Computed values

With r2SCAN+D4, we obtain for Mg2ZnAl intermetallic [Amm2] (remark: doubtful: it includes the strain energy of another functional's geometry) a heat of formation of 0.0 eV atom⁻¹.

With PET-OMat-S (machine-learned potential), we obtain for TiMnFe2Ir2Al2 [Fmm2] a heat of formation of -0.6 eV atom⁻¹.

With r2SCAN-L, we obtain for HfFeRhTl intermetallic [F-43m] a heat of formation of -0.1 eV atom⁻¹.

With MACE-MPA-0 (machine-learned potential), we obtain for CuPtNiGa [P4/nmm] a heat of formation of -0.3 eV atom⁻¹.

With SevenNet-0 (machine-learned potential), we obtain for lithium uranium telluride (Li2UTe3) [C2/m] a heat of formation of -0.9 eV atom⁻¹.

With HSE06, we obtain for Cu4In3Bi intermetallic [C2/m] (remark: doubtful: it includes the strain energy of another functional's geometry) a heat of formation of 0.0 eV atom⁻¹.

With HSE06, we obtain for V2WFe intermetallic [Fm-3m] a heat of formation of 0.2 eV atom⁻¹.

With MACE-MPA-0 (machine-learned potential), we obtain for BaHfPd2Sb2 [P-3m1] a heat of formation of -0.8 eV atom⁻¹.

Calculations on chromium gallium germanide (Cr6GaGe) [Pm-3] with r2SCAN-L (remark: doubtful: it includes the strain energy of another functional's geometry) yield a heat of formation of 0.0 eV atom⁻¹.

With PET-OMat-S+D3(BJ) (machine-learned potential), we obtain for MgZn3Se2Te2 [Pmm2] a heat of formation of -0.6 eV atom⁻¹.

Calculations on cesium molybdenum iodide (Cs2MoI6) [P-3m1] with SevenNet-0 (machine-learned potential) yield a heat of formation of -1.0 eV atom⁻¹.

Calculations on tantalum molybdenum oxide (Ta2MoO6) [P-31m] with r²SCAN yield a heat of formation of -2.5 eV atom⁻¹.

With PET-OMat-S (machine-learned potential), we obtain for CSe2 [P-3m1] (remark: doubtful: it includes the strain energy of another functional's geometry) a heat of formation of 1.3 eV atom⁻¹.

With vdW-DF2, we obtain for Y4P3Bi [Pm-3m] a heat of formation of -1.4 eV atom⁻¹.

Calculations on titanium germanide (TiGe2) [I4/mmm] with PBEsol yield a heat of formation of -0.4 eV atom⁻¹.

With PBEsol, we obtain for ErTi3N4 [P63/mmc] a heat of formation of -1.8 eV atom⁻¹.

Calculations on beryllium cadmium tin oxide (BeCdSnO4) [P-42_1m] with HSE06 yield a heat of formation of -1.6 eV atom⁻¹.

With PET-OMAD-S (machine-learned potential), we obtain for Lu2AsTe [P-3m1] a heat of formation of -1.2 eV atom⁻¹.

Calculations on Ti4ZrSe10 [P-3m1] with optB88-vdW (remark: doubtful: it includes the strain energy of another functional's geometry) yield a heat of formation of -1.2 eV atom⁻¹.

Measurements on MoMgO4 (C2/m) find a formation enthalpy of -1400 kJ/mol, or -2.419 eV/atom (298 K, Kubaschewski's thermochemical tables). With AM05, we obtain for wolframite-type MoMgO4 [P2/c] (remark: doubtful: it includes the strain energy of another functional's geometry) a heat of formation of -2.2 eV atom⁻¹.

Calculations on Li8Zn intermetallic [I4/mmm] with r²SCAN yield a heat of formation of 0.0 eV atom⁻¹.

Calculations on calcium indium aluminum selenide (CaInAlSe4) [I-4] with r²SCAN yield a heat of formation of -1.2 eV atom⁻¹.

With PET-MAD-S 1.6+D3(BJ) (machine-learned potential), we obtain for AuSrTeF [P4/nmm] a heat of formation of -2.1 eV atom⁻¹.

In the lab, TiO2 (phase not stated) shows a formation enthalpy of -944.7 kJ/mol (298 K). Calculations on TiO2 [P63/mmc] with SevenNet-0+D3(BJ) (machine-learned potential) yield a heat of formation of -2.9 eV atom⁻¹.

Calculations on NbMo [Pm-3m] with PBEsol yield a heat of formation of -0.1 eV atom⁻¹.

With PBEsol, we obtain for AgInSn [F-43m] a heat of formation of 0.1 eV atom⁻¹.

Calculations on magnesium titanium boride (MgTi2B6) [P6/mmm] with vdW-DF-cx (remark: doubtful: it includes the strain energy of another functional's geometry) yield a heat of formation of -0.8 eV atom⁻¹.

Calculations on Al3CuCoPdHf3 [P-6] with PBEsol yield a heat of formation of -0.6 eV atom⁻¹.

With r²SCAN, we obtain for tungsten aluminum sulfide (WAlS4) [Pmmm] a heat of formation of -0.6 eV atom⁻¹.

With SevenNet-l3i5 (machine-learned potential), we obtain for PbOsF6 [R-3] a heat of formation of -2.0 eV atom⁻¹.

With r2SCAN+rVV10, we obtain for Sc4PtNi2In intermetallic [R-3m] a heat of formation of -0.7 eV atom⁻¹.

With HSE06, we obtain for NiAg2Cu2Al5 intermetallic [Cm] a heat of formation of -0.2 eV atom⁻¹.